Calculated properties

formula  space group  system  method  remark  result  observed
Pm-3m HoMg(110) on Pm-3m TbMg(110)  -  -  r2SCAN+rVV10  -  work of separation 2.27 J/m²; shortest distance across 3.27 Å; contact potential 0.0597 eV  -
P21/c ZnAs2(100) on Fm-3m NaCl(100)  -  -  r2SCAN+rVV10  -  work of separation 0.223 J/m²; shortest distance across 3.00 Å; interface dipole 0.148 eV  -
F-43m BAs(100) on I-42m Ag2BaGeS4(001)  -  -  r2SCAN+rVV10  -  shortest distance across 2.00 Å  -
Cu3VSe4(100) covered by MoSi2(001)  -  -  r2SCAN+rVV10  this method failed a lab check: work of separation  work of separation 1.01 J/m²  -
Ir(111) coating on LaAlO3(10−14)  -  -  r2SCAN+rVV10 with HSE06 band edges  -  electron barrier 2.10 eV  -
monoclinic Ga2O3(100) covered by BaSnO3(100)  -  -  r2SCAN+rVV10  -  work of separation 2.17 J/m²; shortest distance across 1.97 Å; interface dipole -0.692 eV  -
CdTe(110)/SrAl4O7(001)  -  -  r2SCAN+rVV10 with HSE06 band edges  -  valence offset (film less substrate) 2.31 eV; conduction offset (film less substrate) -1.99 eV  -
BaZrO3(100) covered by Pd(100)  -  -  r2SCAN+rVV10  this method failed a lab check: work of separation  work of separation 1.49 J/m²  -
Mg2Ge(110)/GeS(001)  -  -  r2SCAN+rVV10 with HSE06 band edges  -  valence offset (film less substrate) 1.23 eV; conduction offset (film less substrate) -0.0352 eV  -
P4/mmm BaNb4O6(001) on Pnma PdSi(011)  -  -  r2SCAN+rVV10  -  work of separation 1.32 J/m²; shortest distance across 1.75 Å; contact potential -1.88 eV  -
Pm-3m SrTiO3(100) on Ima2 Ba2In2O5(100)  -  -  r2SCAN+rVV10 with HSE06 band edges  -  valence offset (film less substrate) -1.08 eV; conduction offset (film less substrate) 0.0770 eV  -
hexagonal Mn3Ge(0001) surface  -  -  r2SCAN meta-GGA  -  surface energy 1.3 J/m²  -
orthorhombic VB  Pnma  partner: MgO(001), face: (0 0 1)  r2SCAN+rVV10  -  work of adhesion to MgO(001) by r2SCAN+rVV10 2.04 J/m²  -
SrMg2N2(0001)/GaAs(110)  -  -  r2SCAN+rVV10 with HSE06 band edges  -  valence offset (film less substrate) 0.146 eV; conduction offset (film less substrate) 1.79 eV  -
P63/mcm Ta5N6(0001) on I4/mcm SrS2(001)  -  -  r2SCAN+rVV10 with HSE06 band edges  this method failed a lab check: a barrier's change between two metals on one substrate  electron barrier 1.77 eV; hole barrier 0.608 eV  -
Ag alloyed with N (T = 650 K)  -  -  r2SCAN meta-GGA  -  free energy of segregation to grain boundaries -0.231 eV; segregation energy at the deepest site -0.578 eV; volume added per dissolved atom 11.4 Å³  -
Ni(001) on MgWO4(010) (wolframite structure)  -  -  r2SCAN+rVV10 with HSE06 band edges  -  electron barrier 0.731 eV  -
film of Sr(0001) on Ar(111)  -  -  r2SCAN+rVV10 with HSE06 band edges  this method failed a lab check: a barrier's change between two metals on one substrate  electron barrier 1.89 eV; hole barrier 8.52 eV  -
film of Ti2AlC(0001) on CaAgP(10-10)  -  -  r2SCAN+rVV10 with HSE06 band edges  this method failed a lab check: a barrier's change between two metals on one substrate  electron barrier -0.165 eV; hole barrier 0.307 eV  -
BaMoO3(100) covered by Ni3Se2(10-11)  -  -  r2SCAN+rVV10  -  work of separation 1.34 J/m²; shortest distance across 2.57 Å; contact potential 1.42 eV  -
RuO2/AlGaAs2(001) Schottky contact  -  -  r2SCAN meta-GGA  -  interface energy -4.07 J/m²  -
WS2 monolayer contacted by HfSiS  -  -  r2SCAN+rVV10 with HSE06 band edges  this method failed a lab check: a barrier's change between two contacts, against spectra  electron barrier 1.01 eV; hole barrier 1.05 eV  -
SrCO3(100) covered by hexagonal BN(0001)  -  -  r2SCAN+rVV10  -  work of separation 0.349 J/m²; shortest distance across 2.74 Å; interface dipole -0.0990 eV  -
P6/mmm ScB2(0001) on Pnma LaCrO3(110)  -  -  r2SCAN+rVV10  -  shortest distance across 2.06 Å; interface dipole 0.830 eV  -
film of Pb(111) on Zn2V2O7(021)  -  -  r2SCAN+rVV10 with HSE06 band edges  this method failed a lab check: a barrier's change between two metals on one substrate  electron barrier 0.366 eV; hole barrier 3.09 eV  -
orthorhombic perovskite BaTiO3(010) covered by SnS(100)  -  -  r2SCAN+rVV10  -  work of separation 0.504 J/m²; shortest distance across 2.34 Å; interface dipole 0.554 eV  -
Sr2GeSe4(010)/K2S(110)  -  -  r2SCAN+rVV10 with HSE06 band edges  -  valence offset (film less substrate) -0.578 eV; conduction offset (film less substrate) -1.30 eV  -
a-HfO2–GaSc interface  -  -  r2SCAN meta-GGA  a learned potential made the glass  work function of the parted electrode 3.04 eV; unrelaxed work of separation 3.13 J/m²  -
C49 ZrSi2  -  -  r2SCAN meta-GGA  -  volume 17 Å³ per atom  volume = 16.71 Å³/atom (diffraction)
orthorhombic Zn2PN3  Cmc21  -  HSE06 hybrid DFT  -  theoretical least direct gap 5.02 eV  -
Au(111) coating on SrF2(111)  -  -  r2SCAN+rVV10 with HSE06 band edges  -  electron barrier 4.29 eV  -
film of Ti5Si4(001) on RuGe(100)  -  -  r2SCAN+rVV10 with HSE06 band edges  this method failed a lab check: a barrier's change between two metals on one substrate  electron barrier 0.324 eV; hole barrier 0.226 eV  -